- Cs₂InBr₅ (cesium indium bromide) (space group Pnma): HSE theoretical electronic band gap 3.08 eV
- NiZr₂N₂ (nickel zirconium nitride) (space group I4/mmm): r²SCAN theoretical electronic band gap 0.00 eV
- HfZr₂Si₂ (hafnium zirconium silicide) (space group P4/mbm): r²SCAN theoretical electronic band gap 0.00 eV
- AgAsO2 (space group C2): HSE theoretical electronic band gap 3.64 eV
- Sr₂Ti₃O₈ (strontium titanium oxide) (space group Pmmn): DD-r²SCANH with spin-orbit coupling theoretical electronic band gap 4.19 eV
- RbErZnSe₃ (rubidium erbium zinc selenide) (space group Cmcm): r²SCAN (remark: 4f levels left out) theoretical electronic band gap 2.63 eV
- Sb₂TeSe₂ (space group R3̄m): HSE theoretical electronic band gap 0.73 eV
- Ga2AlN3 (space group Imm2): G0W0 with spin-orbit coupling theoretical electronic band gap 4.16 eV [experimental value: Ga2AlN3 (alloy, P63mc): band gap 4.09 eV (film, photoluminescence peak)]
- Cu2HgSiS4 (space group I-42m): HSE theoretical electronic band gap 1.59 eV
- LiTl₄F₅ (lithium thallium fluoride) (space group P1̄): HSE theoretical electronic band gap 3.42 eV
- Hf-Ti-Al compound Hf₃Ti₂Al₃ (space group R3̄m): r²SCAN theoretical electronic band gap 0.00 eV
- HgZn2S3 (space group Cmc21): r²SCAN+rVV10 theoretical electronic band gap 1.53 eV